| Crystal | Symmetry | Functional | Bulk modulus [GPa] | measured |
|---|---|---|---|---|
| Ti4N | C2/m | r2SCAN | 151 | - |
| wolframite-type manganese(II) molybdate | - | r2SCAN+U+rVV10 | 136 | - |
| NiSi (nickel monosilicide) | Pmmn | r2SCAN | 186 | bulk modulus 162 GPa (powder, 300 K, diamond anvil cell XRD to 44 GPa) |
| HfPd6Sn | P4/mmm | r2SCAN | 178 | - |
| Co5Pt | C2/m | r2SCAN | 204 | - |
| Th3Bi2As | P-3m1 | r2SCAN+rVV10 | 86 | - |
| In2AlAs3 | Imm2 | r2SCAN+rVV10 | 66 | - |
| Ho3Cu2Ga4 | P3m1 | r2SCAN | 85 | - |
| Sc6As5Te | C2/m | PBEsol | 89 | - |
| CaAl2P2 | P63/mmc | r2SCAN+rVV10 | 75 | - |
| B2 TiCo | Pm-3m | r2SCAN | 161 | bulk modulus 154 GPa |
| BaNb2O6 | Pbam | r2SCAN | 129 | - |